Calculated properties

Formula	Space group	System	Method	Volume [Å³ per atom]	expt.
AlC2STi4	P-6m2, #187	-	GGA-PBEsol	12.9	-
AsBa2SnZn2	P-6m2, #187	-	MACE-MPA-0 (machine-learned potential)	30.5	-
tantalum arsenide	I41md, #109	+1.5% [001] uniaxial strain	SevenNet-0+D3(BJ) (machine-learned potential)	17.2	-
MoSi2-type PdTi2	-	-2.25% [100] uniaxial strain	EAM (force field)	17.1	unstrained PdTi2 (I4/mmm): volume 16.00 Å³/atom (diffraction)
AgAu5Zn	P4/mmm, #123	-	PET-OMAD-S (machine-learned potential)	17.2	-
silicon disulfide	P3221, #154	-	r²SCAN	21.7	SiS2 (I-42d): volume 21.34 Å³/atom (diffraction)
ScSO	Cm	-	MS0	15.7	-
AlIn2Ir3Ru3Zr3	Imm2, #44	-	r²SCAN	16.4	-
SrYAl2Ga2	Imm2	-	SevenNet-l3i5 (machine-learned potential)	21.6	-
Pt3Ta	Fmmm, #69	-	EAM (force field)	16.0	Pt3Ta (Pmmn): volume 15.39 Å³/atom (diffraction)
PbSe	P4/nmm	-	LDA	26.1	PbSe (Fm-3m): volume 28.67 Å³/atom (298 K, diffraction)
MoSi2-type AlAu2	-	ε_biax = -0.5% in the (001) plane	MACE-MPA-0 (machine-learned potential)	16.9	-
Cs2H4Sr	I4/mmm, #139	-	vdW-DF2	27.0	-
CuNiRhSc	F-43m, #216	-	GGA-PBEsol	13.5	-
Ag2CuAl9	P-3m1	-	GGA-PBEsol	15.9	-
rhombohedral YOF	R-3m	-	GGA-PBEsol	12.9	volume 13.10 Å³/atom (diffraction)
chalcopyrite silver aluminum disulfide	I-42d, #122	-	r²SCAN	21.2	volume 20.80 Å³/atom (diffraction)
BeCd2S4Zn	P-42m, #111	-	r²SCAN	20.8	-
Cd2S2Te3Zn3	R3m, #160	-	GGA-PBEsol	26.6	-
Bi2Cs3Li3	R-3m, #166	-	GGA-PBEsol	39.8	-
Zn2Al3	R-3m	-	LDA	15.1	-
AgHgMg2Zn2	C2/m, #12	-	BEEF-vdW	19.6	-
zirconium diselenide	R-3m, #166	-	optB88-vdW	26.5	-
Li2BaCaSb2	P-3m1	-	MACE-MPA-0 (machine-learned potential)	27.9	-